Simulation summary

We ran DFT-HSE06 on zircon-type ScVO₄ (-1.5% biaxial strain in the (110) plane) and found that its theoretical minimum direct band gap is 4.291 eV, its energy relative to the unstrained structure is 4.054 meV/atom and its average in-plane stress (tensile positive) is -3.556 GPa. As measured, unstrained ScVO4 (I41/amd) has an optical gap of 3.49 eV (77 K, lowest band of the luminescence excitation spectrum). When Y₂CuAgO₄ in P6̄m2, no. 187 is calculated with DFT-PBEsol, the theoretical minimum direct band gap is 2.445 eV. We ran HSE06@PBE on Sr₃Ta₂O₈ in R3̄m, no. 166 (-2% uniaxial strain along [1-100]) (remark: doubtful: the cells may differ in a second way, such as a distortion that only some of them made, so their differences needn't come from the stated change) and found that its theoretical minimum direct band gap is 5.746 eV. When NaScAg₂Cl₆ in R3, no. 146 is calculated with DFT-PBEsol, the theoretical minimum direct band gap is 2.524 eV. When CTe2 in Pnma is calculated with rVV10, the theoretical minimum direct band gap is 0.727 eV. When 2H-GeC (-2.25% biaxial strain in the (0001) plane, other dimensions held) is calculated with GW (G₀W₀@PBE), the theoretical minimum direct band gap is 4.618 eV. We ran rev-vdW-DF2 on NbOBr3 in Aem2 and found that its theoretical minimum direct band gap is 1.839 eV. We ran HSE06+D3 on C₄H₆N₂Te₂Pb in Pmmn, no. 59 (at 1 GPa) and found that its theoretical minimum direct band gap is 2.414 eV.